First-principles data

## cesium cyanate in Ima2, #46
DFT (r2SCAN) results
density: 3.40 g/cm³
energy above the lowest-energy combination of other phases: -26 meV per atom
atomization energy per atom: 5.07 eV atom⁻¹

## CeThC in P4/nmm
DFT (r2SCAN) results
density: 8.77 g/cm³
atomization energy per atom: 6.09 eV atom⁻¹
electronic density of states at the Fermi level N(EF): 0.858 per eV per atom

## LaLuSe3 in Cmcm, #63
r2SCAN+rVV10 results
formation energy from the elements: -2.25 eV atom⁻¹

## B2CoV3 in Amm2, #38
DFT (r2SCAN) results
density: 6.43 g/cm³
energy above the lowest-energy combination of other phases: 31 meV per atom
atomization energy per atom: 5.82 eV atom⁻¹
electronic density of states at the Fermi level N(EF): 0.45 per eV per atom

## KMgSb in P4/nmm, #129
r2SCAN+rVV10 results
density: 3.27 g/cm³
atomization energy per atom: 2.59 eV atom⁻¹

## lithium niobite in P-6m2, #187
DFT (r2SCAN) results
cell volume per atom: 9.8 Å³/atom
measured: LiNbO2 (P63/mmc): volume 9.66 Å³/atom (diffraction)

## Co15Cu2Y2 in R-3m, #166, transition: Curie
PBE force theorem results
paramagnetic Curie temperature θp (force theorem): 1377 K
magnon bandwidth from the magnetic force theorem: 654 meV
spin-wave stiffness constant (magnetic force theorem): 648 meV Å²

## InO6Sr2Ta in P2_1/c, #14
DFT (r2SCAN) results
cell volume per atom: 13.4 Å³/atom
measured: volume 13.35 Å³/atom (diffraction)

## AlSe2Tl in C2/c, #15
DFT-PBE results
calculated band gap: 1.45 eV

## Cl9Cr2Cs3 in R3m, #160
r2SCAN+U results
formation energy from the elements: -1.86 eV atom⁻¹

## As2CaS2Th in Pm, #6
DFT-PBE results
calculated direct band gap: 0.30 eV

## calcite-type zinc carbonate
DFT (r2SCAN) results
elastic shear modulus: 58 GPa
Young modulus: 152 GPa

## As2BrK5Zn in P3m1, #156
DFT (r2SCAN) results
net magnetic moment μ: 0.00 μ_B/atom

## Ge3La2Na3Y in Amm2, #38
DFT (r2SCAN) results
formation energy from the elements: -0.55 eV atom⁻¹

## ClKO4Os in F-43m, #216
hybrid DFT (HSE06) results
calculated direct band gap: 2.99 eV

## cinnabar (mercuric sulfide) in P3_121, #152
r2SCAN+D4 results
formation energy from the elements: -0.25 eV atom⁻¹
measured: formation enthalpy -58.2 kJ/mol, or -0.302 eV/atom (298 K, red form)

## Al3F13K2Tl2 in P2/m, #10
a learned potential, on a structure that the potential relaxed and DFT didn't results
volume of the MLFF-optimized structure without DFT optimization: 14.38 Å³/atom
formation energy from a machine-learning potential on its own relaxed structure without DFT relaxation: -3.337 eV atom⁻¹
ML-potential decomposition energy (negative if stable, structure relaxed by the potential and not by DFT): 32 meV per atom

## Al3Cs4F13 in P4/mmm, #123
DFT (r2SCAN) results
energy above the lowest-energy combination of other phases: 39 meV per atom

## NiSc in Pm-3m, #221
DFT (r2SCAN) results
density: 5.53 g/cm³
energy above the lowest-energy combination of other phases: -54 meV per atom
atomization energy per atom: 4.81 eV atom⁻¹
electronic density of states at the Fermi level N(EF): 0.65 per eV per atom

## AlPdTh in P-62m, #189
DFT (r2SCAN) results
incompressibility: 111 GPa

## Ag2Cs4F13 in P4/mmm, #123
r2SCAN+rVV10 results
formation energy from the elements: -1.94 eV atom⁻¹

## Os6GaB3 in P63/mmc
DFT (r2SCAN) results
calculated band gap: 0.00 eV

## silicon dioxide in P3_121, #152
diffusion Monte Carlo on cohesion (with LDA's fixed nodes) results
diffusion Monte Carlo cohesive energy: 6.46 eV atom⁻¹
measured: SiO2 (phase not stated): cohesive energy 433 kcal/mol

## O8Rb2SbSc2Sm in P-1, #2
r2SCAN+rVV10 results
cell volume per atom: 17.4 Å³/atom